DFT results

[vdW-DF-cx] O₆RbTe₂Y in Pnma, No. 62: lattice parameter along the a axis = 13.504 Å, cell length b = 6.097 Å, length of lattice vector c = 8.417 Å; vs experiment: a = 13.728, b = 6.041, c = 8.632 Å (298 K, diffraction, on the paper's own axes)
[PBEsol] B11 TiAu in P4/nmm: E_form = -0.5 eV atom⁻¹